When Ba3FeN3 (P63/m) is calculated with DFT-r2SCAN, the modulus of rigidity is 21 GPa and the Young modulus is 53 GPa.
When skutterudite BaPt4Ge12 (NSP calculation) is calculated with DFT-r2SCAN, the modulus of rigidity is 18.1 GPa and the Young modulus is 51.4 GPa.
We ran DFT-r2SCAN on Ni5Be4Si2 (nickel beryllium silicide) (Immm) and found that its modulus of rigidity is 99 GPa and its Young modulus is 253 GPa.
We ran DFT-r2SCAN on K3Pd8Hg intermetallic (R3m) and found that its modulus of rigidity is 33 GPa and its Young modulus is 86 GPa.
We ran r²SCAN+rVV10 on CsGa3Th3Te3 (cesium gallium thorium telluride) (P-31m) and found that its modulus of rigidity is 22 GPa and its Young modulus is 56 GPa.
We ran DFT-r2SCAN on Mn2Co3Ge (P-3m1) and found that its modulus of rigidity is 115 GPa and its Young modulus is 292 GPa.
When PtAu2Se4 (platinum gold selenide) (P2/m) is calculated with r²SCAN+D4, the modulus of rigidity is 19 GPa and the Young modulus is 46 GPa.
When ordered AgAlSn1.5Ge0.5S4 (P2_1) is calculated with r²SCAN+rVV10, the modulus of rigidity is 18 GPa and the Young modulus is 48 GPa.
We ran DFT-r2SCAN on NaYSn intermetallic (P6_3/mmc) and found that its modulus of rigidity is 28 GPa and its Young modulus is 71 GPa.
When RuB2 (ruthenium boride) (Pmmn) is calculated with DFT-r2SCAN, the modulus of rigidity is 181 GPa and the Young modulus is 451 GPa. Experiment gives RuB2 (Pmmn) a Young's modulus of 366 GPa (polycrystal, nanoindentation).
When α-LiBO2 is calculated with DFT-r2SCAN, the modulus of rigidity is 36 GPa and the Young modulus is 91 GPa.
We ran r²SCAN+rVV10 on TlPt2S3 (P-3m1) and found that its modulus of rigidity is 25 GPa and its Young modulus is 63 GPa.